Boltzmann equation in r²SCAN+rVV10 run on BeHg4Se5 [I-4] finished: mean phonon Γ/ω (r2SCAN+vdW, 300 K) = 12.0 %
r²SCAN with independent particles and HSE06's gap run on HfBa2O4 [I4/mmm], gap: HSE06, wavelength: 589, thickness: 500 finished: polarization anisotropy of the absorption onset = 0.32 eV, optical absorption coefficient α at 589 nm = 0.00 per μm, maximum theoretical power conversion efficiency (PCE) of a solar absorber layer 500 nm thick = 0.0 %, high-frequency dielectric constant ε_∞ in the independent-particle approximation = 3.86, V_d = 39.7
r²SCAN+rVV10 run on PdLa2Se3 [Pnma] finished: shear modulus G = 23 GPa, modulus of elasticity in tension = 63 GPa
DFT (r2SCAN) run on Zr4TlC3 [P63/mmc] finished: E_form = -0.90 eV per atom
DFT-PBEsol run on Zr2TiN3 [Immm] finished: logarithmic average phonon frequency ω_log = 27.3 meV, clean-limit London penetration depth = 34 nm, clean-limit coherence length = 54 nm, relative spread of the superconducting gap Δ_k across the Fermi surface = 39 %, λ × mean-squared phonon energy = 1102 meV²
r²SCAN+rVV10 run on Be4CsP3 [P4/mmm], (001) surface plane (remark: may be polar) finished: surface energy γ = 1.33 J m-2
DFT (r2SCAN) run on Ca5CuPb3 [P63/mcm] finished: average volume per atom = 29.5 Å3/atom
DFT (r2SCAN) run on FeMnDy [Imma], (011) surface plane finished: surface energy γ = 1.47 J m-2
rev-vdW-DF2 run on minrecordite (CaZnC2O6) finished: net magnetic moment μ = 0.00 μB per atom
hybrid DFT (HSE06) run on Au2MgGeSe4 [I-4] finished: calculated energy band gap = 0.51 eV
DFT (r2SCAN) run on NpTh3N6 [R-3] finished: average volume per atom = 17.1 Å3/atom
AMSET without the carriers' screening of phonons (r²SCAN's bands fitted to HSE06's, with spin-orbit coupling) run on Hg2Mg3Se5 [I-4m2] finished: polar optical phonon (POP) fraction of intrinsic hole scattering at 600 K = 95 %, best-to-worst-axis S²σ ratio at 600 K from AMSET, at the hole concentration that maximises the best-axis S²σ = 17.5, peak thermoelectric power factor (PF) for holes along the most favorable axis calculated with AMSET at 600 K = 9.3 μW/(cm K²), AMSET electrical conductivity at 600 K for a hole concentration of 10¹⁹ cm⁻³ = 6 S/cm, hole mobility at p = 10¹⁹ cm⁻³ and 600 K (AMSET) = 4 cm²/Vs
DFT (r2SCAN) run on A15 SnMo3 [Pm-3n] finished: incompressibility = 231 GPa
DFT (r2SCAN) run on BaCaSn [Pnma] finished: clamped-ion permittivity ε_∞ computed with the r2SCAN functional = 14.16
anisotropic Eliashberg theory in r²SCAN run on Mg6Ca6Ba [R3m], spin-orbit: if heavy finished: r2SCAN superconducting critical temperature from the anisotropic Eliashberg equations with any spin–orbit coupling (SOC) correction applied = 0.0 K
DFT (r2SCAN) run on sulvanite NbCu3Te4 [P-43m] finished: mass per unit volume = 6.22 g/cm^3, ΔE vs. competing phases = -101 meV atom⁻¹, E_coh = 3.76 eV per atom
DFT (r2SCAN) run on AlTi2C MAX phase [P63/mmc] finished: average volume per atom = 13.9 Å3/atom
hybrid DFT (HSE06) run on β-Ca2SiO4 finished: calculated direct band gap = 6.64 eV
hybrid DFT (HSE06) run on AlZn2CuSe4 [I-42m] finished: calculated energy band gap = 2.24 eV
the Boltzmann equation for a metal (on r²SCAN's electron-phonon coupling, with PBEsol's spin-orbit correction) run on beta-Ta2N finished: conduction-electron mean free path at 300 K calculated with r2SCAN plus any correction for spin-orbit interaction = 5.4 nm, intrinsic (phonon-limited) resistivity ρ_e-ph at T = 300 K (r²SCAN plus SOC correction, if any) = 32.83 μΩ·cm, electrical resistivity of a square nanowire 8 nm wide at 300 K (r2SCAN, with any SOC correction) = 29.3 μΩ·cm, τ_Drude (300 K, r2SCAN, SOC-corrected where applicable) = 9.9 fs, maximum-to-minimum directional resistivity ratio = 2.26, minimum eigenvalue of the electron-phonon resistivity tensor ρ_e-ph at 300 K = 20.62 μΩ·cm
MPB, on r²SCAN with the gap of HSE06 run on TiPb3O5 [P21] finished: short-wavelength limit of anomalous group-velocity dispersion in a waveguide = 705 nm
HSE06, on the structure from r²SCANh, of the electrons alone, at long wavelengths run on Ti6Na2O13 [C2/m] finished: refractive index from the HSE06 hybrid functional = 2.076, birefringence Δn calculated with HSE06 = 0.231
Boltzmann equation in r²SCAN+rVV10 run on PbGaBa2N [P21/m] (remark: without scattering by electrons; metallic, and in good metals electrons carry most of the heat; the lattice part leaves out scattering by electrons, so may be too high) finished: max/min LTC anisotropy at 300 K (DFT-r2SCAN + BTE) = 1.87, lattice thermal conductivity along the least conductive direction at 300 K (BTE, r2SCAN) = 1.11 W/m-K, r2SCAN BTE lattice thermal conductivity at 300 K, averaged over x, y and z = 1.57 W/m-K
DFT (r2SCAN) run on defect chalcopyrite Ga2MnSe4, (100) surface plane finished: surface energy γ = 0.54 J m-2
HSE06 with spin-orbit coupling run on TlTeS [P21] finished: offset of the smallest direct gap above the band gap from the HSE06 hybrid functional with spin-orbit interaction = 0.38 eV
DFT (r2SCAN) run on AgCd2InSe4 [I-42m] finished: λ (r2SCAN, 0.05 holes/atom) = 0.189, r2SCAN logarithmically averaged phonon energy ħω_log at a doping of 0.05 holes per atom = 6.0 meV, superconducting critical temperature T_c at a hole doping of 0.05 per atom (anisotropic theory, r2SCAN) = 0.0 K, SC transition temperature (r2SCAN, hole-doped, 0.05 h⁺/atom) = 0.0 K
DFT (r2SCAN) run on ScP3O9 [Cc] finished: hydrostatic charge constant (d_h) = 0.81 pC/N, maximum shear-mode piezoelectric charge coefficient = 0.8 pC/N, highest piezoelectric coupling k² for thickness-shear vibration = 0.0 %
Eliashberg theory (on r²SCAN's linear response, with PBEsol's spin-orbit correction) run on Ir2LaGe2 [P4/nmm] finished: r2SCAN electronic specific heat coefficient γ, including any spin-orbit correction = 8.77 mJ/(mol K²), r2SCAN superconducting critical temperature from the anisotropic Eliashberg equations with any spin–orbit coupling (SOC) correction applied = 1.4 K, λ = 0.55, T_c (isotropic Migdal–Eliashberg) = 1.3 K, relative spread of the superconducting gap over the Fermi surface (r2SCAN, with any SOC correction) = 36 %, defect-free London length λ_L calculated with r2SCAN, including the spin-orbit correction if any = 68 nm [expt.: superconducting temperature 1.5 K]
r²SCAN+U run on VCrMg30O32 [P4/mmm] finished: highest Γ-point phonon frequency without LO–TO splitting = 636 1/cm, fraction of the total IR intensity in the strongest line = 39 %, IR intensity of the strongest mode = 14685 km/mol per formula unit, volume-normalised total infrared band strength = 63.58 km/mol per Å³, frequency of the most intense IR-active mode = 400 1/cm
r²SCAN+U run on CuMgVO4 [Cmcm] finished: average volume per atom = 11.1 Å3/atom
DFT (r2SCAN) run on Hf3SiC2 [P63/mmc] finished: mass per unit volume = 11.20 g/cm^3, ΔE vs. competing phases = 58 meV atom⁻¹, E_coh = 7.45 eV per atom, electronic DOS g(E_F) = 0.27 per eV per atom
DFT (r2SCAN) run on Mo2Si [I4/mcm], (211) surface plane finished: surface energy γ = 2.45 J m-2